Simulation summary

Within DFT-LDA, SnMgO2 [P3m1, #156] is found to have an atomic volume of 14 Å³ per atom. VTi2WO8 [Pmmm, #47] (-1% uniaxial deformation along [100]) was studied in DFT (PBE), where its atomic volume equals 11 Å³ per atom. Within DFT (PBEsol), Ga2S2Te [I41md, #109] is found to have an atomic volume of 25 Å³ per atom. Fe3Ge [Pm-3m] (-1.5% uniaxial strain along [110]) was studied in r2SCAN meta-GGA (remark: doubtful), where its atomic volume equals 12 Å³ per atom. As measured, unstrained Fe3Ge (P63/mmc) has a volume of 12.21 Å³/atom (diffraction).